Computed values

| Compound | Space group | Case | Method | Remark | Result | experiment |
|---|---|---|---|---|---|---|
| intermetallic Zr2VCu3 | P4/mmm | - | r²SCAN+rVV10 | doubtful: the cells may be in different spin or electronic states, so their differences needn't come from the stated change | D(E) averaged from about 0.2 eV below to about 0.2 eV above E_F 1.047 states/eV per atom | - |
| intermetallic Y3Ir | Cmcm | - | DFT (PBEsol) | - | E_f -0.50 eV per atom | - |
| O1-NiO2 | - | [1-100] axis strained uniaxially by -0.8% | HSE06+D3 | - | calculated E_g (direct) 2.883 eV; strain energy per atom 0.785 meV/atom; σ (uniaxial, tension positive) -3.043 GPa | - |
| intermetallic CoNi2Al8 | P-1 | in the unit cell of CoNi2Sn8 | MACE-MPA-0 (machine-learned potential) | - | bulk modulus K 13 GPa | - |
| intermetallic Ta5Cu3 | P4/mmm | - | SCAN | - | calculated electronic band gap 0.00 eV | - |
| intermetallic TiCo4Pt | F-43m | (111) in-plane biaxial strain of -0.5% | DFT (PBEsol) | - | D(E) averaged from about 0.2 eV below to about 0.2 eV above E_F 1.513 states/eV per atom; DOS spin polarization near E_F -70.06 %; largest local magnetic moment (spin contribution) 1.424 μB; E_MAE (easy axis > 0) 0.036 meV/atom; volumetric magnetocrystalline anisotropy K_mc (positive for easy axis, negative for easy plane) 0.483 MJ/m³; μ_orb of the most magnetic element 0.050 μB | - |
| Al3GaBP5 | Cm | ε = +2% along [001], all other strain components zero | HSE06 hybrid DFT | - | average nearest-neighbor distance ⟨d_NN⟩ 2.225 Å; shortest B nearest-neighbour distance 1.997 Å; longest B–neighbour distance in the first coordination sphere 2.166 Å | - |
| intermetallic CoPdSn2 | P-3m1 | - | vdW-DF | - | bulk modulus K 90 GPa | - |
| intermetallic VAu4 | C2/m | - | AM05 | - | D(E) averaged from about 0.4 eV below to about 0.4 eV above E_F 0.793 states/eV per atom; largest local magnetic moment (spin contribution) 2.018 μB | VAu4 (I4/m): ordered moment = 1 μB (for V, pulsed-field magnetization) |
| calcium tungsten manganese phosphide (CaWMnP2) | I-4m2 | [100] axis strained uniaxially by +2% | PBEsol+DMFT | - | maximum long-time d-shell magnetic moment in the paramagnetic phase 2.220 μB; largest unscreened (instantaneous) d-shell local moment 2.709 μB | - |
| NbRh | P4/mmm | - | optB88-vdW | - | average volume per atom 15.9 Å3/atom | volume = 15.38 Å³/atom (diffraction) |
| Nb10Mo | C2/m | at 6 GPa | r2SCAN meta-GGA | - | lattice parameter along the a axis 13.36 Å; b 4.637 Å; c lattice constant 7.029 Å; density 8.990 g/cm^3; average nearest-neighbor distance ⟨d_NN⟩ 2.763 Å; shortest Mo nearest-neighbour distance 2.742 Å | - |
| intermetallic TaPt5 | C2/m | - | HSE06 hybrid DFT | - | calculated electronic band gap 0.00 eV | - |
| alpha-MoO3 | Pnma | +1.6% biaxial strain in the (100) plane, other dimensions held | HSE06 hybrid DFT | - | calculated E_g (direct) 4.351 eV | MoO3 (orthorhombic alpha-MoO3, Pnma): smallest direct gap = 3.2 eV (nanostructure, diffuse reflectance spectroscopy) |
| Zr10CrW | P-1 | -1.6% biaxial strain in the (001) plane | PBEsol+DMFT | - | maximum long-time d-shell magnetic moment in the paramagnetic phase 0.850 μB; largest unscreened (instantaneous) d-shell local moment 2.143 μB; mass enhancement factor 1.109 | - |
| potassium iridium sulfide (KIrS2) | P-3m1 | - | GAM | - | elastic modulus C33 105.7 GPa; elastic modulus C44 28.31 GPa; ν (Hill average) 0.254; aggregate compressional wave velocity V_P 4.510 km s⁻¹; aggregate shear-wave velocity V_S 2.588 km s⁻¹; elastic Debye temperature θ_D 311.8 K | - |
| USbAsO6 | - | sheet | MGGAC | doubtful | VBM depth below vacuum 6.99 eV | - |
| lead hafnium titanium oxide (Pb2HfTiO6) | P4/mmm | ordered P4/mmm structure with 67% unlike-atom pairs | vdW-DF3-opt2 | doubtful: it includes the strain energy of another functional's geometry | ΔE relative to the Fm-3m configuration 10.48 meV/atom | - |
| intermetallic Fe3Ir2PdNi6 | Pmm2 | in the unit cell of Fe3Co2PdNi6 | TM | - | D(E) averaged from about 0.4 eV below to about 0.4 eV above E_F 0.902 states/eV per atom; DOS spin polarization near E_F -27.76 %; largest local magnetic moment (spin contribution) 2.912 μB | - |
| Sc2IrCo | I41/amd | - | optPBE-vdW | - | D(E) averaged from about 0.4 eV below to about 0.4 eV above E_F 0.409 states/eV per atom; DOS spin polarization near E_F 15.34 %; largest local magnetic moment (spin contribution) 0.433 μB | - |
| strontium lutetium oxide (Sr2Lu2O5) | P4/mmm | - | v2-sregTM | - | calculated E_g (direct) 2.230 eV | - |
| BaGa2B2O7 | Cmcm | (001) in-plane biaxial strain of -4.5% | MACE-MPA-0 (machine-learned potential) | - | strain energy per atom 34.45 meV/atom; mean in-plane stress σ_∥ (positive = tensile) -9.878 GPa | - |
| intermetallic BaAuSn | P-6m2 | - | DFT (PBEsol) | - | lattice parameter along the a axis 4.875 Å; c lattice constant 4.267 Å; density 8.568 g/cm^3; average nearest-neighbor distance ⟨d_NN⟩ 3.053 Å; smallest separation between any gold atom and another atom 2.814 Å | - |
| Ag2FeCuSb2O8 | P-4 | - | AM05 | - | calculated electronic band gap 0.00 eV | - |